First-principles data

PBE run on W5Sb2S11Br2 in P1 finished: theoretical min. direct gap = 1.69 eV
PBE run on LiC in Immm finished: theoretical min. direct gap = 3.57 eV
HSE06 run on Li3ScO3 in Pm-3m finished: theoretical min. direct gap = 3.50 eV
HSE06 run on PtBr2 (platinum(II) bromide) in C2/m finished: theoretical min. direct gap = 2.44 eV
PBE0 run on NaPbLuF6 in P-62c finished: theoretical min. direct gap = 6.55 eV, calculated density = 7.34 g/cc
HSEsol run on Na3Nb3Se2S4 in P-62m finished: theoretical min. direct gap = 1.53 eV, calculated density = 4.84 g/cc, decomposition energy ΔE_d (compound minus competing phases) = 31 meV atom⁻¹
HSE06 run on RaCd2As2 in I4/mmm finished: theoretical min. direct gap = 0.50 eV, calculated density = 7.25 g/cc, decomposition energy ΔE_d (compound minus competing phases) = 33 meV atom⁻¹
HSE06 run on Cu2B2O5 in P-1 finished: theoretical min. direct gap = 4.07 eV
HSE06 run on SnBr2 (tin(II) bromide) in Pnnm finished: theoretical min. direct gap = 2.31 eV [experiment: SnBr2 (Pnma): band gap 3.4 eV (powder, 300 K, diffuse reflectance)]
HSE06 run on Cs2HgF2 in P4/nmm finished: theoretical min. direct gap = 2.41 eV
HSE06 run on HgCl (mercurous chloride) in I4/mmm finished: theoretical min. direct gap = 3.93 eV
r²SCAN run on Cs2RbHgF5 in Pmm2 finished: theoretical min. direct gap = 3.60 eV
HSE06 run on PtGeS in P213 finished: theoretical min. direct gap = 1.93 eV
r2SCANh run on Mg2SiS4 in R-3, treated as non-magnetic finished: theoretical min. direct gap = 4.26 eV, calculated density = 1.97 g/cc
HSE06 run on ZnCP2 in I-42d finished: theoretical min. direct gap = 1.64 eV
HSE06 run on vacancy-ordered double perovskite cesium tellurium iodide finished: theoretical min. direct gap = 2.13 eV
r²SCAN run on Na2MnVBr6 in R3 finished: theoretical min. direct gap = 1.96 eV
HSE06 run on Sr2YPO6 in Fm-3m finished: theoretical min. direct gap = 6.31 eV
r²SCAN run on CaTcO3 in Pnma finished: theoretical min. direct gap = 1.39 eV
PBE run on CuV2O6 (copper metavanadate) in P-1 finished: theoretical min. direct gap = 0.88 eV
HSE06 run on 2H-AuAlO2 finished: theoretical min. direct gap = 2.61 eV, calculated density = 9.57 g/cc, decomposition energy ΔE_d (compound minus competing phases) = 42 meV atom⁻¹
PBE run on Cs2NaVS4 in Fddd finished: theoretical min. direct gap = 1.69 eV
HSE06 run on Cs2HgSnTe4 in I-42m finished: theoretical min. direct gap = 1.89 eV
r2SCAN+U run on CoO (cobalt(II) oxide) in P63/mmc finished: theoretical min. direct gap = 2.97 eV
r2SCAN+U+rVV10 run on LiMnO2 (lithium manganese(III) oxide) in Cmc21 finished: theoretical min. direct gap = 1.98 eV
HSE06 run on Ti5Se4S2Cl8 in P-1 finished: theoretical min. direct gap = 0.82 eV
r²SCAN run on CaMn2P2 in P-3m1 finished: theoretical min. direct gap = 1.07 eV
HSEsol run on Na3Tm5Ag2Te10 in P-3m1 (remark: 4f levels left out) finished: theoretical min. direct gap = 1.68 eV
r²SCAN run on PdMoO4 in C2/c finished: theoretical min. direct gap = 1.25 eV
HSE06+D3 run on BOF (boron oxyfluoride) in Cmc21 finished: theoretical min. direct gap = 8.92 eV, calculated density = 2.00 g/cc
HSE06 run on KAs2BrCl6 in Ima2 finished: theoretical min. direct gap = 4.17 eV
r2SCAN+rVV10 run on RbSm2Ag3Se5 in Cmcm (remark: 4f levels left out) finished: theoretical min. direct gap = 1.49 eV